Calculated properties

With WC, we obtain for NbFeCaPbO6 [F-43m, #216] a net magnetization of 0.1 μB per atom.
With DFT (PBE), we obtain for GdLaO2Se [P3m1, #156] a formation energy from the elements of -3.1 eV atom⁻¹.
With DFT (PBEsol), we obtain for PdCo5Ge2Si [Amm2, #38] (on the lattice of Pt5PdGe2Si) an average nearest-neighbor distance of 2.433 angstrom and a mean distance between the Co site and its first-shell neighbors of 2.670 angstrom.
With DFT (PBEsol), we obtain for ordered Sc0.5In0.5N [P4/mmm, #123] (-2% uniaxial strain along [110]) a ΔE vs. the undeformed cell of 4.395 meV per atom and a uniaxial stress (tension positive) of -6.020 GPa.
With DFT (PBEsol), we obtain for IrRu4W [Amm2, #38] (-1.2% uniaxial strain along [100]) an atomic volume of 14 Å³/atom.
Calculations on ZnMg2O3 [I4/mmm, #139] (-1.6% biaxial strain in the (001) plane) with DFT (PBEsol) yield an a-axis lattice constant of 2.948 angstrom, a c-axis lattice parameter of 12.84 angstrom, a density of 4.819 g/cm3, an average nearest-neighbor distance of 2.085 angstrom, a shortest center-to-vertex distance in the Mg coordination polyhedron of 2.085 angstrom and a maximum first-shell bond length around magnesium of 2.130 angstrom.
Calculations on ordered Ge0.5Si0.5O2 [Cmmm, #65] with r2SCAN meta-GGA yield a calculated bandgap of 4.1 eV.
With DFT (PBEsol), we obtain for ordered Hf0.5Zr0.5O2 [Pmmn, #59] (remark: doubtful) an orientationally averaged effective hole mass (harmonic average) of 1.721 mₑ.
Calculations on CuGaS2 [P4/mmm] (+1% uniaxial strain along [001]) with DFT (PBEsol) (remark: without LO-TO splitting) yield a highest-frequency Γ mode without LO–TO splitting of 305 1/cm. As measured, unstrained CuGaS2 (chalcopyrite, I-42d) has a highest zone-centre phonon of 372 cm⁻¹ (Raman spectroscopy).
With LAK, we obtain for Sn2GeSi [P-4m2] an atomic volume of 29 Å³/atom.
With DFT (PBE), we obtain for antiperovskite InLa3N [Pm-3m, #221] (at 1 GPa) an atomic volume of 27 Å³/atom. In experiments on InLa3N (Pm-3m) at ambient pressure, the volume is 26.96 Å³/atom (diffraction).
With DFT (PBEsol), we obtain for 3R-CrAgO2 a highest spin moment of any atom of 2.793 Bohr magnetons.
Calculations on Hf2NbZrSi4 [Pmmm, #47] with DFT (PBEsol) yield a DOS near EF (about ±0.2 eV) of 0.499 states/eV per atom.
Calculations on ScGaO3 [R32] (+1.2% biaxial strain in the (0001) plane) with DFT (PBE) yield a min. optical phonon freq. at Γ (imag. as negative) of 154.6 1/cm.
Calculations on In2TeSe [Cm] (-1.6% uniaxial strain along [100]) with MACE-MPA-0+D3(BJ) (machine-learned potential) yield an atomic volume of 32 Å³/atom.
With PET-OMat-S (machine-learned potential), we obtain for RhRu [R-3m, #166] (-1.5% biaxial strain in the (11-20) plane) a ΔE vs. the undeformed cell of 11.78 meV per atom and an average in-plane normal stress (+ tensile, − compressive) of -9.294 GPa.
Calculations on Ti2TaBa3O9 [P4/mmm, #123] (-3% uniaxial strain along [100]) with DFT (PBE) (remark: doubtful) yield a DOS near EF (about ±0.4 eV) of 0.190 states/eV per atom and a spin polarization ratio near the Fermi energy of 11.89 %.
With PET-MAD-S 1.6 (machine-learned potential), we obtain for VNb4C5 [R-3m, #166] (at 4 GPa) an atomic volume of 11 Å³/atom.
With r2SCAN meta-GGA, we obtain for a 2D sheet of ordered VS0.5Se1.5 (remark: doubtful) an orientationally averaged effective hole mass (harmonic average) of 0.820 mₑ.
Calculations on NbV2TaSi4 [Pmmm, #47] with DFT (PBE) yield an atomic volume of 14 Å³/atom.
Calculations on MnS [Cmc21, #36] with MACE-MPA-0+D3(BJ) (machine-learned potential) yield an atomic volume of 21 Å³/atom. As measured, MnS (F-43m) has a volume of 21.95 Å³/atom (diffraction).
Calculations on YScN2 [C2/m, #12] with DFT (PBE) (remark: doubtful: the gap is so narrow that the bands may be crossed or inverted) yield a calculated lowest direct bandgap of 0.385 eV.
Calculations on TaNb4N5 [P-6m2] (+2% uniaxial strain along [11-20]) with DFT (PBEsol) yield an atomic volume of 11 Å³/atom.
Calculations on Cu3AuOS [R3m, #160] with PBE+U+D3 (remark: doubtful: it relaxed to a cell whose proportions differ from the given one's by over 8%) yield an orientationally averaged effective hole mass (harmonic average) of 0.501 mₑ, a Voigt–Reuss–Hill shear modulus of 4.73 GPa, an E_Hill of 13.92 GPa, an elastic tensor component C11 of 116.6 GPa and an elastic tensor component C12 of 108.1 GPa.